{"compound": "Be₃Mn", "space_group": "P4̄m2", "method": "PBEsol+DMFT at 600 K with a fixed double counting, paramagnetic", "paramagnet's gap by DMFT [eV]": 0.0, "mass enhancement by DMFT": 3.09, "electronic heat capacity coefficient γ by DMFT, per formula unit [mJ/(mol K²)]": 20.4, "largest instantaneous local moment along one axis by DMFT [μB]": 2.47, "paramagnet's largest lasting local moment along one axis by DMFT [μB]": 1.71}
{"compound": "InZn₄P₅", "space_group": "Pnma", "method": "r2SCAN+rVV10", "calculated least direct gap [eV]": 0.32}
{"compound": "CsGe", "space_group": "I41/acd", "method": "HSE06", "calculated least direct gap [eV]": 1.50, "calculated band gap with spin-orbit coupling [eV]": 1.50}
{"compound": "Al₄Mo₃B₂", "space_group": "P1̄", "method": "r²SCAN", "density [g/cm³]": 6.04, "energy above competing phases [meV/atom]": 91, "cohesive energy [eV/atom]": 5.20, "states at Fermi level [per eV per atom]": 0.28}
{"compound": "Ti₂SiN₄", "space_group": "P2₁/c", "method": "r²SCAN", "energy of formation [eV per atom]": -1.50}
{"compound": "Si2Sb3", "space_group": "Cmce", "method": "r2SCAN+rVV10", "energy of formation [eV per atom]": 0.05}
{"compound": "Be₄LiP₃", "space_group": "I4̄m2", "method": "r²SCAN", "volume [Å³ per atom]": 14.3}
{"compound": "MnCaSi", "space_group": "P4/nmm", "method": "r²SCAN", "largest atomic moment [μB]": 3.75, "magnetisation [T]": 0.00, "size of the spin polarisation at Fermi level [%]": 0.00, "lead of parallel spins over the best other order [meV per magnetic atom]": -298, "experiment": "ordered moment = 3.3 μB (for Mn, roughly, by neutron diffraction)"}
{"compound": "Co2SiB", "space_group": "P21", "system": "(101) surface", "method": "r²SCAN", "work function [eV]": 4.70}
{"compound": "Mg3(BO3)(OH)3", "space_group": "P-6m2", "method": "r2SCAN+rVV10", "net moment [μB per atom]": 0.00}
{"compound": "Mo4Tc6O27", "space_group": "P-3m1", "method": "r2SCAN+U", "volume [Å³ per atom]": 18.9}
{"compound": "Fe₁₉Zn₄O₃₂", "space_group": "Cm", "method": "r2SCAN+U", "net moment [μB per atom]": 1.16}
{"compound": "Sr2PtH2I2", "space_group": "P-3m1", "method": "r2SCAN+rVV10", "net moment [μB per atom]": 0.00}
{"compound": "Bi₄Al₄Sc", "space_group": "P2/m", "system": "no spin", "method": "r2SCAN+rVV10", "volume [Å³ per atom]": 26.1}
{"compound": "Re₆WC₃N", "space_group": "P6₃mc", "method": "r²SCAN", "bulk modulus [GPa]": 419}
{"compound": "Cr₇Ge", "space_group": "P4/mmm", "method": "r²SCAN", "volume [Å³ per atom]": 13.1}
{"compound": "Cr₃NiO₆", "space_group": "R3̄", "method": "r2SCAN+U", "volume [Å³ per atom]": 9.6}
{"compound": "ZnCaSrGeS₅", "space_group": "Pbca", "method": "r²SCAN", "calculated band gap [eV]": 2.60}
{"compound": "GaInCa₂ON₂", "space_group": "Pnma", "method": "r²SCAN", "energy of formation [eV per atom]": -1.26}
{"compound": "Tc2As3", "space_group": "P-1", "method": "HSE06", "volume [Å³ per atom]": 16.0, "experiment": "volume = 16.36 Å³/atom (diffraction)"}
{"compound": "GaZrSi₂", "space_group": "I4/mmm", "method": "r²SCAN", "net moment [μB per atom]": 0.00}
{"compound": "Zn3SnGe2Sb2Te2", "space_group": "I-4m2", "method": "r2SCAN+rVV10", "calculated band gap [eV]": 0.00}
{"compound": "ZrMo2O7", "space_group": "Cmmm", "method": "r2SCAN+rVV10", "remark": "the magnetic order is undecided", "net moment [μB per atom]": 0.00}
{"compound": "ReCrO₄", "space_group": "P2/c", "method": "r2SCAN+U", "volume [Å³ per atom]": 10.0, "experiment": "ReCrO4 (C2/m): volume = 10.23 Å³/atom (diffraction)"}